## CaLa2Se4 in #123
DFT-HSE06 results
calculated band gap: 0.46 eV

## NaSr4N2I3 in #160
DFT-HSE06 results
calculated band gap: 2.70 eV

## ErPtSn in #189
DFT-PBE results
remark: 4f levels left out
calculated band gap: 0.00 eV

## CuAuBr4 in P-1
DFT-HSE06 results
calculated band gap: 1.22 eV

## RbAuBr2 in Pnma
DFT-HSE06 results
calculated band gap: 4.20 eV

## K2NiMnO4 in #82
DFT-r2SCAN results
calculated band gap: 0.00 eV

## Rb3KNa2P2 in #164
DFT-HSE06 results
calculated band gap: 0.93 eV

## quartz-type BPO4 in #152
GW (G0W0 from r2SCAN) results
calculated band gap: 11.07 eV

## LaTeI in Pmmn
DFT-HSE06 results
calculated band gap: 2.61 eV

## RbCrHfF7 in #38
r2SCAN+U results
calculated band gap: 2.04 eV

## FeOF in #61
r2SCAN+U results
calculated band gap: 2.76 eV

## Cu2BrCl in #115
r2SCAN+rVV10 results
calculated band gap: 0.92 eV

## Rb2LiAlF6 in #164
DFT-HSE06 results
calculated band gap: 9.43 eV

## Ra2LaPaO6 in #225
DFT-r2SCAN results
calculated band gap: 3.79 eV

## LaOI in #129
vdW-DF-cx results
calculated band gap: 3.17 eV
experiment: band gap 4.82 eV (powder, diffuse reflectance)

## KAg2Br3 in Immm
DFT-HSE06 results
calculated band gap: 2.38 eV